First-principles data

CuPt-type GaSb$_{0.5}$As$_{0.5}$ ((1+1) SL) was studied in GGA-PBEsol, where its atomic volume equals 25.6 Å³ per atom.

Co$_{2}$Zn$_{2}$Ge (P$\bar{3}$m1) was studied in GGA-PBEsol, where its atomic volume equals 13.1 Å³ per atom.

Within r²SCAN, OsAsSb (Pmn2$_{1}$) is found to have an atomic volume of 19.3 Å³ per atom.

CaH$_{2}$S$_{2}$ (P$\bar{3}$m1) was studied in r2SCAN+rVV10, where its atomic volume equals 19.1 Å³ per atom.

Within LDA, NaIrTe2 (P63/mmc) (+0.75% biaxial strain in the (0001) plane) is found to have an atomic volume of 25.2 Å³ per atom.

Within GGA-PBEsol, Ga$_{2}$Al$_{2}$BN$_{5}$ (R3m) is found to have an atomic volume of 9.9 Å³ per atom.

Within PET-OMAD-S (machine-learned potential), IrCuZnSn (I$\bar{4}$m2) is found to have an atomic volume of 14.7 Å³ per atom.

MgZnSn$_{2}$P$_{3}$Sb (P1) was studied in SG4, where its atomic volume equals 25.3 Å³ per atom.

SrScAgS3 (Cmcm) was studied in BLYP, where its atomic volume equals 23.0 Å³ per atom.

Within HSE, InCu$_{2}$Bi (Pmmn) is found to have an atomic volume of 20.2 Å³ per atom.

Within MACE-MPA-0 (machine-learned potential), W$_{6}$IrNi (Pm$\bar{3}$) is found to have an atomic volume of 15.1 Å³ per atom.

Within GGA-PBEsol, β-Nb2C (P-31m) is found to have an atomic volume of 13.7 Å³ per atom.

ordered Sn$_{0.5}$Ge$_{0.4}$Si$_{0.1}$ (Imm2) (at 4 GPa) was studied in GGA-PBEsol, where its atomic volume equals 26.4 Å³ per atom.

Within HSE, CoPt2Al4 (R-3m) (-1.2% biaxial strain in the (0001) plane) is found to have an atomic volume of 14.3 Å³ per atom.

Tl$_{3}$AsSe$_{3}$ (R3m) was studied in HSE03, where its atomic volume equals 30.9 Å³ per atom. In the lab, it shows a volume of 28.50 Å³/atom (diffraction).

Within GGA-PBEsol, HfZrMoIr (P4mm) is found to have an atomic volume of 17.5 Å³ per atom.

Within HSE06+D3(BJ), LiTeO$_{3}$F (C2/m) is found to have an atomic volume of 14.1 Å³ per atom.

Ti$_{2}$V$_{3}$Ni (R$\bar{3}$m) was studied in GGA-PBEsol, where its atomic volume equals 13.8 Å³ per atom.

MgTlBi (F$\bar{4}$3m) was studied in HSE, where its atomic volume equals 30.1 Å³ per atom.

Tl$_{2}$CdZnF$_{6}$ (P4/mmm) ((001) plane strained biaxially by +1.2%) was studied in HSE, where its atomic volume equals 16.4 Å³ per atom.

InGaPAs (Pmn2$_{1}$) was studied in GGA-PBEsol, where its atomic volume equals 23.9 Å³ per atom.

NbW$_{3}$Al$_{4}$ (Pm) was studied in MACE-MPA-0 (machine-learned potential), where its atomic volume equals 15.5 Å³ per atom.

Within HSE, Sr2SnS4 (P21/m) is found to have an atomic volume of 27.4 Å³ per atom. Measurements on Sr2SnS4 (Ama2) find a volume of 26.61 Å³/atom (diffraction).

Within GFN1-xTB (tight binding), In4PAs2Sb (R3m) is found to have an atomic volume of 29.2 Å³ per atom.